DFT results

DFT-LDA run on 8H-ZnS, pressure: 3 GPa finished: mean atomic volume = 18.0 A^3/atom [expt.: ZnS (8-layer polytype, P63mc) at ambient pressure: volume = 19.71 Å³/atom (diffraction)]
DFT (PBEsol) run on MoNiGe (space group Imma) finished: mean atomic volume = 12.9 A^3/atom
WC run on Ti4ZnCoN2 (space group Amm2) finished: mean atomic volume = 11.8 A^3/atom
r2SCAN meta-GGA run on ZrPd2Mg (space group Fm-3m) finished: mean atomic volume = 17.3 A^3/atom
r2SCAN meta-GGA run on Pt3Pd3Ge2Si (space group P-6) finished: mean atomic volume = 15.1 A^3/atom
r2SCAN meta-GGA run on TiNbNi (space group Fmmm) finished: mean atomic volume = 15.1 A^3/atom
HSE06 hybrid DFT run on ZrNbGe2Sb2 (space group P4mm), -3% (001) biaxial strain finished: mean atomic volume = 19.0 A^3/atom
r2SCAN meta-GGA run on ZnSn4SeTe4 (space group I4mm) finished: mean atomic volume = 29.9 A^3/atom